Calculated properties

Crystal & Space group & Case & Functional & Result & lab value \\
\hline
Ga7AsN6 & R3 & - & r2SCAN & shear modulus 96 GPa; Young's modulus 241 GPa & - \\
Cu4Si5S8 & I-4 & - & HSE06 & calculated least direct gap 3.06 eV; density 2.40 g/cm³; energy above competing phases 65 meV/atom & - \\
GaCrVO4Cl & C2/m & - & r²SCAN+U & largest atomic moment 2.46 μB; magnetisation 0.00 T; lead of parallel spins over the best other order -1 meV per magnetic atom & - \\
BiTh3Te2 & P4/mmm & spin-orbit: if heavy & the bands' velocities (r²SCAN, with PBEsol's spin-orbit correction) & plasma energy in r2SCAN, with any correction for spin-orbit coupling 3.53 eV & - \\
Mg13GeO12 & R-3m & - & r2SCAN & shear modulus 111 GPa; Young's modulus 267 GPa & - \\
zinc-blende CdTe & F-43m & temperature: 300 & Boltzmann equation in PET-MAD, on a structure that the potential relaxed and DFT didn't & share of the lattice thermal conductivity that is tunnelling between modes at 300 K by the Boltzmann equation in a learned potential 2.12 %; share of the heat-carrying phonons' scattering that is by four-phonon collisions at 300 K by the Boltzmann equation in a learned potential 37.7 %; free path beyond which half of the heat is carried at 300 K by the Boltzmann equation in a learned potential 174.6 nm; lattice thermal conductivity along a at 300 K by the Boltzmann equation in a learned potential 5.55 W/(m K); lattice thermal conductivity along b at 300 K by the Boltzmann equation in a learned potential 5.55 W/(m K); lattice thermal conductivity along c at 300 K by the Boltzmann equation in a learned potential 5.55 W/(m K) & thermal conductivity 5.85 W/(m K) (sphalerite, 300 K) \\
LiMg3B8C8 & P2 & - & r2SCAN & formation energy -0.18 eV per atom & - \\
Re3Mn & P63/mmc & - & r2SCAN & volume 14.2 Å³ per atom & - \\
Li2PbTeO6 & R3 & - & DD-r²SCANH with spin-orbit coupling & calculated band gap 3.23 eV & - \\
ZnInOF3 & Amm2 & - & r²SCAN+rVV10, without spin-orbit coupling, over all directions & mean electron effective mass 0.37 electron masses & - \\
NaMoF4 & P21/c & - & HSE06 & calculated least direct gap 3.91 eV & - \\
CeHf7O16 & C2 & - & TASK & calculated band gap 2.61 eV & - \\
Cd2SbAs(100) surface & Pca21 & - & r²SCAN+rVV10 & surface energy 0.62 J/m² & - \\
ScIr2Al(331) surface & Fm-3m & - & PBEsol & work function 4.02 eV & - \\
Tb6IrSe5 & C2/m & - & linear response in r²SCAN & electron-phonon coupling λ 0.51 & - \\
AgZn2GaSe4 & I-42m & carriers: electrons & full matrix elements in PBEsol, on HSE06's bands & electron mobility from full matrix elements 1000 cm²/(V s) & - \\
YAgO2 & P63/mmc & - & r²SCAN, at 300 K with vibrations & volume at 300 K with vibrations by r2SCAN 16.60 Å³ per atom & - \\
Li6TaSe4Br3 & R3 & - & r2SCAN & net magnetic moment 0.00 μB per atom & - \\
TiO2-OI & - & - & r²SCAN+U, harmonic & lowest optical phonon at Γ (negative if imaginary) by r2SCAN+U 121 cm⁻¹; highest phonon at Γ without the LO shift by r2SCAN+U 841 cm⁻¹; lowest phonon among the waves that double the cell (negative if imaginary) by r2SCAN+U 74 cm⁻¹; most imaginary phonon (negative, or 0 if there is none) by r2SCAN+U 0 cm⁻¹; top of the phonon spectrum by r2SCAN+U 842 cm⁻¹; mean phonon frequency by r2SCAN+U 412 cm⁻¹ & TiO2 (rutile, P42/mnm): highest zone-centre phonon 826 cm⁻¹ (Raman) \\
MgBeSe2 & R3m & - & r²SCAN+rVV10 & formation energy -1.09 eV per atom & - \\
CsFeAl2F9(010) surface & C2/c & - & r2SCAN & surface energy 0.50 J/m² & - \\
MgZr3N4 & Pm-3m & - & r2SCAN & density 6.29 g/cm³; energy above competing phases -19 meV/atom; cohesive energy 6.55 eV/atom; states at Fermi level 0.16 per eV per atom & - \\
MgSe & P63/mmc & - & r²SCAN+rVV10 & calculated least direct gap 2.66 eV & MgSe (zinc blende, F-43m): band gap 4.05 eV (300 K) \\
Na6BeO4 & P63mc & - & DD-RSH-CAM & calculated band gap 5.82 eV & - \\